First-principles data

| Compound | Space group | System | Method | Remark | Volume [Å^3/atom] | measured |
|---|---|---|---|---|---|---|
| MnFeCo3Pt3 | R-3m | - | WC | - | 13 | - |
| Sb₂Te₃ | R3̄m | biaxial ε_∥ = +2%, (0001) plane | PBEsol+D3 | - | 31 | unstrained Sb2Te3 (R-3m): volume = 31.24 Å³/atom (diffraction) |
| CdTe | P6₃mc | - | DFT-PBEsol | - | 34 | CdTe (F-43m): volume = 34.01 Å³/atom (diffraction) |
| Hg₃B₂Ge₃C₂ | P6̄m2 | - | DFT-PBEsol | - | 16 | - |
| ordered GeS₀.₅Te₀.₅ | Cm | +2.4% axial strain in the [100] direction | SevenNet-0 (machine-learned potential) | doubtful: it relaxed to a cell whose proportions differ from the given one's by over 8% | 27 | - |
| ordered Sn₀.₅Ge₀.₂₅Si₀.₂₅O₂ | Cmmm | +1.5% axial strain in the [010] direction | DFT-PBEsol | - | 10 | - |
| WO3 | Pm-3m | - | CHGNet 0.3.0 (machine-learned potential) | - | 14 | WO3 (P21/c): volume = 13.22 Å³/atom (diffraction) |
| TiSn2SiO8 | P-1 | - | DFT-PBEsol | - | 11 | - |
| ordered Hg₀.₅Zn₀.₅S | P6₃mc | - | DFT-PBEsol | - | 22 | - |
| Si₃C | R3m | - | GFN1-xTB (tight binding) | - | 16 | - |
| TlCoRhF₆ | P4₂nm | - | PBE+U | - | 15 | - |
| TiSiN₂O | P2₁ | - | DFT-PBE | - | 14 | - |